rhombohedral La₂Se₃ (R3̄m) by LDA -> E_f -1.85 eV/atom [expt.: La2Se3 (I-43d): formation enthalpy -223 kcal/mol (298 K)]
orthorhombic PtTiSi₂ (Pmmm) by LDA -> electronic density of states near the Fermi level (within about 0.2 eV) 0.546 states/eV per atom, mean magnitude of the group velocity on the Fermi surface 4.437 10⁵ m/s
rhombohedral Ni₂TiBaSb₂ (R3m), uniaxially strained by -1% along [0001] by PBE -> electronic density of states near the Fermi level (within about 0.2 eV) 0.393 states/eV per atom
tetragonal In₂AuNi₃ (I4mm) by SevenNet-0 (machine-learned potential) -> E_f -0.06 eV/atom
hexagonal Sn₂CGe (P6̄m2) by rev-vdW-DF2 -> E_f 1.12 eV/atom
MoVTi2Se8 (P2/m) by rev-vdW-DF2 -> volume 20.6 Å³/atom
tetragonal AlBiLa₂O₆ (I4/m) by PBEsol -> mass density 7.529 g/cm3, average nearest-neighbor distance ⟨d_NN⟩ 2.049 Å, cell parameter a 5.737 Å, cell length c 8.171 Å, average nearest-neighbor distance at the 6-coordinate Bi site 2.296 Å
orthorhombic ZnMgBr₄ (Cmmm) by PBEsol+D3(BJ) -> E_f -1.37 eV/atom
AuSn8Sb (C222) by LDA -> electronic density of states near the Fermi level (within about 0.2 eV) 0.497 states/eV per atom
monoclinic PtCrTe₄ (P2/m) by PBE -> calculated bandgap energy 0.00 eV
ThIr2Si2 (P4/nmm), -1.5% biaxial strain in the (001) plane by LAK (remark: doubtful) -> electronic density of states near the Fermi level (within about 0.2 eV) 0.465 states/eV per atom
orthorhombic Ta₃KO₈ (Pmmn) by PBEsol -> calculated bandgap energy 3.13 eV
tetragonal NaAs (P4/mmm) by PBE (remark: without LO-TO splitting) -> highest optical phonon frequency at Γ 206 cm⁻¹
orthorhombic Ti₈CN₇ (Cmmm), +2% equibiaxial strain in (001) by PBE -> electronic density of states near the Fermi level (within about 0.4 eV) 0.422 states/eV per atom, strain energy E_s 14.13 meV atom⁻¹, average in-plane stress (tensile positive) 11.34 GPa
rutile GeO2 (P42/mnm) by PBEsol -> softest optical mode frequency at q = 0 (negative if unstable) 150.7 cm⁻¹, average ε_∞ 4.404, orientationally averaged refractive index in the long-wavelength limit 2.099 [expt.: electronic permittivity 4.4 (along c), refractive index 2.05 (tetragonal, rutile)]
Pb3Si5 (Amm2) by PBEsol -> E_f 0.36 eV/atom